antifluorite magnesium silicide / DFT (r2SCAN) / Poisson's ratio (Hill average): 0.164 / longitudinal speed of sound in a polycrystal: 7.953 km/s / transverse speed of sound in a polycrystal: 5.040 km/s / elastic Debye temperature: 597.2 K; vs expt.: Poisson's ratio = 0.18, Debye temperature = 578 K (from elastic constants, from measured elastic constants)
Sr2Si in Fm-3m, on the lattice of Ca2Si / DFT (r2SCAN) / Poisson's ratio (Hill average): 0.348 / longitudinal speed of sound in a polycrystal: 4.877 km/s / transverse speed of sound in a polycrystal: 2.357 km/s / elastic Debye temperature: 251.9 K
cubic ordered CuBr0.75Cl0.25 in Pm-3m / GFN1-xTB (tight binding) / Poisson's ratio (Hill average): 0.353 / longitudinal speed of sound in a polycrystal: 4.197 km/s / transverse speed of sound in a polycrystal: 2.000 km/s / elastic Debye temperature: 250.5 K
aluminum antimonide / DFT (PBEsol) / Poisson's ratio (Hill average): 0.271 / Vickers hardness (empirical estimate): 4.407 GPa / longitudinal speed of sound in a polycrystal: 4.684 km/s / transverse speed of sound in a polycrystal: 2.625 km/s / elastic Debye temperature: 282.6 K; vs expt.: Poisson's ratio = 0.268 (isotropic average of measured elastic constants), microindentation hardness = 400 kgf/mm² (sphalerite, 50 g load), longitudinal speed of sound = 4.91 km/s, transverse speed of sound = 2.84 km/s, Debye temperature = 292 K (zincblende, 300 K)
cubic ReSTe in F-43m / DFT (r2SCAN) / Poisson's ratio (Hill average): 0.251 / longitudinal speed of sound in a polycrystal: 4.046 km/s / transverse speed of sound in a polycrystal: 2.334 km/s / elastic Debye temperature: 276.6 K
cubic Mn3Sb in Pm-3m / DFT (PBE) / Poisson's ratio (Hill average): 0.274 / longitudinal speed of sound in a polycrystal: 5.876 km/s / transverse speed of sound in a polycrystal: 3.280 km/s / elastic Debye temperature: 451.6 K
rock-salt indium nitride / DFT-LDA / Poisson's ratio (Hill average): 0.246 / longitudinal speed of sound in a polycrystal: 6.217 km/s / transverse speed of sound in a polycrystal: 3.611 km/s / elastic Debye temperature: 515.2 K; vs expt.: InN (P63mc): Debye temperature = 660 K (298 K)
tausonite (strontium titanate) / DFT (PBEsol) / Poisson's ratio (Hill average): 0.238 / longitudinal speed of sound in a polycrystal: 8.153 km/s / transverse speed of sound in a polycrystal: 4.782 km/s / elastic Debye temperature: 694.1 K; vs expt.: Poisson's ratio = 0.23, longitudinal speed of sound = 8.03 km/s (perovskite, isotropic aggregate value), transverse speed of sound = 4.77 km/s (perovskite, isotropic aggregate), Debye temperature = 515 K (from heat capacity below 9 K, on a single crystal)
cubic Ag7Li in Fm-3m / DFT (PBEsol) / Poisson's ratio (Hill average): 0.342 / longitudinal speed of sound in a polycrystal: 3.938 km/s / transverse speed of sound in a polycrystal: 1.929 km/s / elastic Debye temperature: 252.9 K
cubic AlGaO3 in Pm-3m / DFT-LDA / Poisson's ratio (Hill average): 0.323 / longitudinal speed of sound in a polycrystal: 7.497 km/s / transverse speed of sound in a polycrystal: 3.836 km/s / elastic Debye temperature: 608.7 K
B2 AlIr in Pm-3m / DFT (PBEsol) / Poisson's ratio (Hill average): 0.325 / longitudinal speed of sound in a polycrystal: 5.274 km/s / transverse speed of sound in a polycrystal: 2.684 km/s / elastic Debye temperature: 376.9 K
rock-salt yttrium nitride in Fm-3m / DFT (PBE) / Poisson's ratio (Hill average): 0.197 / longitudinal speed of sound in a polycrystal: 7.436 km/s / transverse speed of sound in a polycrystal: 4.567 km/s / elastic Debye temperature: 612.0 K